DFT results

wurtzite indium nitride; RPBE; computed band gap 0.00 eV; vs lab value: band gap 0.7 eV (approximate)
ordered Sc0.5Al0.5N in P4/nmm, no. 129; vdW-DF; computed band gap 0.35 eV
YKSe2 in R-3m, no. 166, on the lattice of KYS2; WC; computed band gap 1.46 eV
rock-salt ZnTe in Fm-3m; LDA; computed band gap 0.00 eV; vs lab value: ZnTe (F-43m): band gap 2.2 eV (approximate)
wurtzite zinc sulphide in P6_3mc, no. 186; HSE06@PBE; computed band gap 3.47 eV; vs lab value: band gap 3.91 eV (2H, 2 K, gap at Gamma)
calcium fluoride in Fm-3m, no. 225; GW (G₀W₀@PBE); computed band gap 10.60 eV; vs lab value: band gap 12.5 eV
Bi2Sr2Ca in P-3m1, no. 164; WC; computed band gap 0.15 eV
zinc-blende gallium phosphide in F-43m, no. 216, +1.6% biaxial strain in the (001) plane; HSE06@PBE; computed band gap 1.96 eV; vs lab value: GaP (F-43m): band gap 2.24 eV (p-type)
hexagonal molybdenum phosphide, +1.6% uniaxial strain along [0001]; LDA (VWN); computed band gap 0.00 eV; vs lab value: unstrained MoP (P-6m2): band gap 0 eV (a metal, no gap)
Cs2PbCl6 in Fm-3m, on the lattice of Cs2PtCl6; HSE06@PBE; computed band gap 2.44 eV
aluminum antimonide in F-43m, no. 216, +3% uniaxial strain along [110]; PBE+D3; computed band gap 0.98 eV; vs lab value: unstrained AlSb (cubic, F-43m): band gap 1.62 eV (298 K)
ordered Mg0.5Zn0.5Se in P3m1, no. 156, -1.5% biaxial strain in the (0001) plane; GW (G₀W₀@PBE); computed band gap 2.95 eV
ordered CdS0.5Se0.5 in P-6m2, no. 187; rSCAN; computed band gap 0.67 eV
Ga2BAs3 in I-4m2; HSE06@PBE; computed band gap 1.23 eV
half-Heusler TiPtGe in F-43m; GW (G₀W₀@PBE); computed band gap 1.28 eV
ordered K0.75Li0.25I in Pm-3m, no. 221; HSE06@PBE; computed band gap 4.33 eV
AlSc2N3 in P-3m1, no. 164; HSE; computed band gap 1.44 eV
Cd2CaSb2 in P-3m1, no. 164; LDA; computed band gap 0.00 eV
Na2LiCo3O6 in C2/m; GGA-PBE; computed band gap 0.92 eV
antifluorite Rb2Te in Fm-3m; PBE0; computed band gap 3.41 eV; vs lab value: Rb2Te (phase not stated): band gap 3.3 eV
Co3OsAl4 in Im-3m; LDA; computed band gap 0.00 eV
zinc-blende gallium arsenide in F-43m, no. 216, at 3 GPa; r²SCAN; computed band gap 1.24 eV; vs lab value: GaAs (F-43m) at ambient pressure: band gap 1.4 eV (300 K)
gold(I) sulfide in Pn-3m, no. 224, +2% biaxial strain in the (001) plane; HSE06@PBE; computed band gap 2.38 eV
rutile tin dioxide in P4_2/mnm, no. 136, +4.5% biaxial strain in the (001) plane, other dimensions held; GW (G₀W₀@PBE); computed band gap 1.25 eV; vs lab value: unstrained SnO2 (rutile, P42/mnm): band gap 3.5 eV
GaBP2 in P-4m2, -1.5% biaxial strain in the (001) plane; GGA-PBE (remark: doubtful: so small a gap may close between the k-points); computed band gap 0.10 eV
cubic aluminum arsenide; GW (G₀W₀@PBEsol); computed band gap 1.90 eV; vs lab value: band gap 2.16 eV (cubic, indirect)
ordered Sn0.5Ge0.5O2 in I-4m2, no. 119, -1.5% biaxial strain in the (100) plane; HSE06@PBE; computed band gap 3.24 eV
LuCsS2 in R-3m, no. 166; HSE06@PBE; computed band gap 3.00 eV
zinc-blende ZnSe in F-43m, no. 216, -1.6% biaxial strain in the (001) plane; GW (G₀W₀@PBE); computed band gap 2.40 eV; vs lab value: unstrained ZnSe (cubic, F-43m): band gap 2.6 eV
rock-salt lanthanum phosphide in Fm-3m, no. 225, +0.75% uniaxial strain along [001]; PBE+D3; computed band gap 0.00 eV
Ba2PCl in R-3m, no. 166; WC; computed band gap 1.02 eV
titanium dioxide-II in Pbcn, no. 60; GGA-PBEsol; computed band gap 2.65 eV; vs lab value: TiO2 (Pbcn): band gap 3.18 eV (powder, nanostructure, valence-loss EELS and UV-VIS diffuse reflectance)